First-principles data

formula; space group; case; expt.; functional; remark; result
Dy2 O2 Te1; No. 139; ε_biax = +1.5% in the (001) plane, all other strains zero; -; PBE; -; net moment 2.0 μB per atom
WTeO6; Pmm2; -; -; PBEsol; doubtful; density of states within about 0.2 eV of the Fermi level 0.087 states/eV per atom
ZrTiO4; P-4m2; at 10 GPa; ZrTiO4 (alloy, Pbcn) at ambient pressure: band gap = 3.65 eV (diffuse reflectance at room temperature); PBE; -; computed smallest direct gap 2.563 eV
Ag1 Na1 O6 Rb2 Ti2; No. 5; +2.25% [001]/[010] shear strain; -; LDA; -; computed smallest direct gap 2.194 eV
Hf3 N6 Nb1 Ti2; No. 38; +2.25% [001]/[010] shear strain; -; LDA; -; density of states within about 0.4 eV of the Fermi level 0.350 states/eV per atom
ordered Si0.375Ge0.625; No. 215; -; -; PBEsol; -; volume 22 Å³ per atom
Br6 Cs2 Li1 Sb1; No. 123; -; -; revPBE+D3(BJ); -; energy of formation -1.5 eV per atom
Ca1 Pb2 Sb2; No. 164; -; -; PET-MAD-S 1.6 (machine-learned potential); without LO-TO splitting; top optical phonon 120 cm⁻¹
Co3Ni2Si10; C2/m; +1.2% biaxial strain in the (001) plane; -; MACE-MPA-0 (machine-learned potential); -; "energy relative to the unstrained cell 2.716 meV/atom; mean in-plane stress, positive in tension 2.732 GPa"
Ge1 Se1; No. 186; external pressure of 2 GPa; -; PBE; -; hole mass (harmonic mean over directions) 0.282 m_e
Ni1 Pd1; No. 187; -; -; revTPSS; -; net moment 0.5 μB per atom
ordered W0.375Mo0.625; No. 10; -; -; PET-MAD-S 1.6 (machine-learned potential); -; lowest optical phonon at the zone centre (negative if imaginary) 108.0 cm⁻¹
SrSc2NbO6; R32; -; -; PBEsol; -; "density 4.863 g/cm³; mean distance to the nearest neighbour 2.001 Å; lattice constant a 5.630 Å; lattice constant c 13.68 Å; mean distance from the Nb site to its 3 nearest neighbours 1.932 Å"
As1 Fe1; No. 194; -; As1 Fe1 (Pnma): band gap = 0 eV (metallic, no gap); r2SCAN; -; computed band gap 0.0 eV
C1 Ge1 Si2; No. 122; ε_biax = -1% in the (001) plane; -; GFN1-xTB (tight binding); -; volume 16 Å³ per atom
ordered Hf0.75Zr0.25O2; No. 12; ε_biax = -2% in the (001) plane; -; LDA; -; computed band gap 3.8 eV
Ge1 Sb2 Te4; No. 119; -; -; LDA; -; energy relative to the R3m structure 126.5 meV/atom
double perovskite Ba2FeMoO6; Fm-3m; -; a = 8.075 Å (298 K); PBEsol; -; "lattice constant a 8.043 Å; density 6.669 g/cm³; mean distance to the nearest neighbour 2.138 Å; shortest distance from Ba to its first shell of neighbours 2.844 Å; longest distance from Ba to its first shell of neighbours 2.844 Å"
Ga2 In4 P3 Sb3; No. 8; ε_biax = -0.8% in the (001) plane; -; PBEsol0; -; computed smallest direct gap 1.136 eV
Ba1 K2 S2; No. 164; -; -; LDA; -; "elastic constant C33 43.12 GPa; elastic constant C44 19.42 GPa; Poisson's ratio (Hill average) 0.300; longitudinal speed of sound in a polycrystal 4.292 km/s; transverse speed of sound in a polycrystal 2.295 km/s; elastic Debye temperature 244.5 K"
anatase (TiO2); -; ε_biax = -0.8% in the (100) plane; -; GFN1-xTB (tight binding); -; "energy relative to the unstrained cell 0.497 meV/atom; mean in-plane stress, positive in tension -0.997 GPa"
MoSSe; P63mc; -; MoSSe (P3m1): band gap = 1.96 eV (film, 1 layer, 13 K, scanning tunnelling spectroscopy); HSE06; -; computed band gap 1.2 eV
Bi1 F12 Li2 Sb1; No. 2; -; -; PBEsol; -; lowest optical phonon at the zone centre (negative if imaginary) 66.44 cm⁻¹
Li4Co3OF8; Cm; +1% biaxial strain in the (100) plane; -; SevenNet-0 (machine-learned potential); -; volume 10 Å³ per atom
Bi1 Cl1; No. 12; -; -; rVV10; without LO-TO splitting; top optical phonon 216 cm⁻¹
C1 F1 K1 O3 Sr1; No. 187; ε_biax = +1% in the (0001) plane; unstrained C1 F1 K1 O3 Sr1 (P-6m2): volume = 16.07 Å³/atom (293 K, diffraction); PBE; -; volume 17 Å³ per atom
Al1 Ga1 In1 O6 Sc1; No. 8; external pressure of 5 GPa; -; PBE; -; "lattice constant a 12.71 Å; lattice constant b 3.194 Å; lattice constant c 5.995 Å; density 4.951 g/cm³; mean distance to the nearest neighbour 1.897 Å; shortest distance from O to its first shell of neighbours 1.807 Å"
Ge2 Pb1 Si1; No. 156; ε_biax = -1.5% in the (0001) plane; -; PBE; -; computed band gap 0.0 eV
ScAlSi2O7; C2; -1.5% biaxial strain in the (100) plane; -; rigid-ion Morse (force field); -; volume 11 Å³ per atom
Br2 Cl1 Tl3; No. 187; ε_biax = -2.4% in the (0001) plane; -; PBE; doubtful; mean electron mass 0.28 electron masses
Al1 As3 Ga2; No. 44; under uniaxial strain of -1.6% in the [010] direction; -; GFN1-xTB (tight binding); without LO-TO splitting; top optical phonon 331 cm⁻¹
Ge2 Ir1 Ni1; No. 26; -; -; PET-OMat-S (machine-learned potential); without LO-TO splitting; top optical phonon 259 cm⁻¹